Computed values

Zr$_2$BAs in R$\bar{3}$m, #166 | DFT-r2SCAN | enthalpy of formation -1.01 eV atom⁻¹
Ac$_2$HAsO$_2$ in Cm, #8 | DFT (LDA) | enthalpy of formation -2.41 eV atom⁻¹
CaPd$_3$S$_4$ in Pm$\bar{3}$n, #223 | DFT-r2SCAN | net magnetic moment μ 0.00 μB/atom
tetragonal KO2 in I4/mmm | DFT-r2SCAN | enthalpy of formation -0.93 eV atom⁻¹; vs measured: formation enthalpy = -283 kJ/mol (298 K)
K$_3$Os$_2$O$_7$ in I4/mmm, #139 | DFT-r2SCAN | largest site-resolved magnetic moment 0.71 μB | saturation magnetization 0.00 T | Fermi-level spin polarization magnitude 0.0 % | ferromagnetic stabilization energy relative to the lowest competing magnetic order -107 meV per magnetic atom
Zn$_5$Te$_4$S in I$\bar{4}$m2, #119 | DFT-HSE06 | calculated E$_g$^dir 2.13 eV
CaTi$_2$N$_2$Cl$_4$ in C2/m, #12 | r²SCAN+rVV10 | calculated bandgap energy 2.31 eV
Li$_2$Ca$_2$MgO$_4$ in R$\bar{3}$m, #166 | DFT-r2SCAN | V/N 10.9 Å^3/atom
Pd$_6$Tl$_2$B in P4/mmm, #123 | DFT-r2SCAN | ρ 12.36 g/cm3 | ΔE vs. competing phases 54 meV/atom | cohesive energy E$_c$ 4.14 eV atom⁻¹ | N(E$_F$) 0.37 per eV per atom
LiNi$_3$O$_3$F in P4/mmm, #123 | r²SCAN+U | V/N 9.0 Å^3/atom
LuInO3 in R-3 | DFT-HSE06 | V/N 13.2 Å^3/atom
PtGaAl in P4/nmm | DFT-r2SCAN | ρ 9.36 g/cm3 | ΔE vs. competing phases 1 meV/atom | cohesive energy E$_c$ 4.85 eV atom⁻¹ | N(E$_F$) 0.36 per eV per atom
CaThF$_6$ in P$\bar{6}$, #174 | PBE0 | net magnetic moment μ 0.00 μB/atom
KAgTe in P4/nmm | r²SCAN+rVV10 | ρ 5.11 g/cm3 | ΔE vs. competing phases 15 meV/atom | cohesive energy E$_c$ 2.93 eV atom⁻¹
Sr3Fe2O5(OH)4 in P1 | r²SCAN+rVV10 | enthalpy of formation -1.98 eV atom⁻¹
Sr$_2$MnPtO$_6$ in Fm$\bar{3}$m, #225 | DFT-PBE | enthalpy of formation -1.79 eV atom⁻¹
MnPtSb in F-43m | DFT-r2SCAN | largest site-resolved magnetic moment 4.12 μB | saturation magnetization 0.81 T | Fermi-level spin polarization magnitude 43 % | ferromagnetic stabilization energy relative to the lowest competing magnetic order 125 meV per magnetic atom; vs measured: ordered moment = 4.02 μB (for Mn, XMCD sum rules), saturation magnetisation = 0.691 T (bulk value, approximate)
NaLu$_2$AuO$_4$ in R$\bar{3}$m, #166 | DFT-HSE06 | calculated bandgap energy 3.54 eV
CsFe2P2 in I4/mmm | r²SCAN+rVV10 | net magnetic moment μ 0.00 μB/atom
Cu$_2$Be in P4$_1$22, #91, NM calculation | DFT-r2SCAN | V/N 10.4 Å^3/atom
BaMg$_2$Br$_6$ in P$\bar{3}$1m, #162 | r²SCAN+rVV10 | calculated bandgap energy 5.08 eV
TiAsTe in Immm, #71 | DFT-r2SCAN | ρ 6.83 g/cm3 | ΔE vs. competing phases 14 meV/atom | cohesive energy E$_c$ 4.03 eV atom⁻¹ | N(E$_F$) 0.12 per eV per atom
C$_2$N$_2$S$_2$ in C2, #5 | rev-vdW-DF2 | enthalpy of formation 0.53 eV atom⁻¹
post-perovskite CaPtO$_3$ | r²SCAN+rVV10 | ρ 8.32 g/cm3 | ΔE vs. competing phases -36 meV/atom | cohesive energy E$_c$ 5.23 eV atom⁻¹